DFT results

Crystal  Space group  Case  Theory  Remark  Theoretical direct gap Eg,dir [eV]  expt.
Na6S5O  P31m  biaxially strained by +3.6% in the (0001) plane  HSE06@PBE  -  2.388  -
In2GaAlN4  R3m  -  DFT (LDA)  -  0.539  -
Al4AsPSb2  Pm  -  RPBE+D3(BJ)  -  0.894  -
Hf3ZrO8  P-4m2  -  PBE0  -  6.829  -
wurtzite BeTe  -  biaxially strained by +0.75% in the (0001) plane  GW (G0W0@PBEsol)  -  3.581  unstrained BeTe (zinc blende, F-43m): smallest direct gap 4.1 eV (300 K, optical reflection)
TiSn2S6  P-3m1  -  hybrid DFT (HSE06)  -  1.396  -
K4Cl3Br  Pmmm  biaxially strained by +1.2% in the (010) plane  HSE06@PBE  -  6.002  -
ZrSi4GeN8  I-4  -  HSE06@PBE  -  3.820  -
Al8AsPSb6  Amm2  +5.4% shear strain between [001] and [100]  hybrid DFT (HSE06)  -  1.359  -
BP  F-43m  with the lattice vectors of BAs  DFT (r2SCAN)  -  3.409  BP (F-43m): smallest direct gap 4.25 eV (film, photo- and electroreflectance)
Mg2TiSnO6  R3  biaxially strained by -3.6% in the (10-10) plane  LDA+U  -  3.231  -
LuYO3  P3m1  (0001)-plane biaxial strain: +2%, cell clamped out of plane  GW (G0W0@PBE)  doubtful: the result may have an error that comes from the set-up or the analysis  4.645  -
PbAs2S4  Pnma  at 1.5 GPa  HSE06@PBE  -  1.470  -
Ba4CaO5  I4/mmm  -  DFT-PBE  -  2.220  -
HgZn3S3Te  Cm  uniaxial strain ε = -1.5% along [001]  DFT (r2SCAN)  -  0.516  -
CdZnSn2O6  R3  -1.6% biaxial strain in the (0001) plane  DFT-PBE  -  1.271  -
PbCdSeTe  P3m1  -  GW (G0W0@PBE)  -  1.863  -
SiGe5N8  Pm  -  RPBE  -  2.518  -
CePbAl2O6  R32  -  SCAN  -  0.525  -
Cs2SnPbCl3Br3  Pm  -  HSE06@PBE  -  1.944  -
CaCdI4  P2/m  -  PBE+D3(BJ)  -  2.372  -
Mo2WO9  P-3m1  -  hybrid DFT (HSE06)  -  1.284  -
Sn2SiGeO8  Pmmm  -  r²SCAN+rVV10  -  1.731  -
AgO4I  I-42m  biaxially strained by +1.6% in the (001) plane  PBE+D3(BJ)  -  0.724  -